Q: What does DFT-r2SCAN give for Bi2LiTe4 (R-3m)?
A: The atomic volume is 32.1 Å^3/atom.

Task: estimate the r²SCAN+rVV10 result for Ba2ZnBi2 (Ibam).
Answer: atomic volume 37.2 Å^3/atom
As measured, Ba2ZnBi2 (Ibam) has a volume of 36.96 Å³/atom (200 K, diffraction).

Task: estimate the DFT-r2SCAN result for Be2Cu (Fd-3m).
Answer: atomic volume 8.8 Å^3/atom

Task: estimate the r²SCAN+rVV10 result for Br5INa3Y (Fdd2).
Answer: atomic volume 31.7 Å^3/atom

Q: What does r²SCAN+rVV10 give for PSZr (P4/nmm)?
A: The atomic volume is 16.9 Å^3/atom.

Q: What does DFT-PBE give for LiYGa4 (P-6m2)?
A: The atomic volume is 18.8 Å^3/atom.
In experiments on it, the volume is 18.48 Å³/atom (diffraction).

Q: What does r²SCAN+rVV10 give for cubic trilithium bismuthide?
A: The atomic volume is 18.6 Å^3/atom.

Q: What does DFT-r2SCAN give for O5P2Pr4Zn2 (P6_3mc)?
A: The atomic volume is 17.4 Å^3/atom.

Q: What does r²SCAN+rVV10 give for ordered CaTe0.5Se0.5 (P4/mmm)?
A: The atomic volume is 29.0 Å^3/atom.

Task: estimate the r²SCAN+rVV10 result for ordered Ga0.5Al0.5Sb (P-4m2).
Answer: atomic volume 28.8 Å^3/atom

Task: estimate the DFT-PBE result for CaSn3 (Pm-3m).
Answer: atomic volume 27.2 Å^3/atom
As measured, CaSn3 (Pm-3m) has a volume of 26.49 Å³/atom (diffraction).

Q: What does DFT-r2SCAN give for Bi2KO6Sr (Pmn2_1)?
A: The atomic volume is 15.0 Å^3/atom.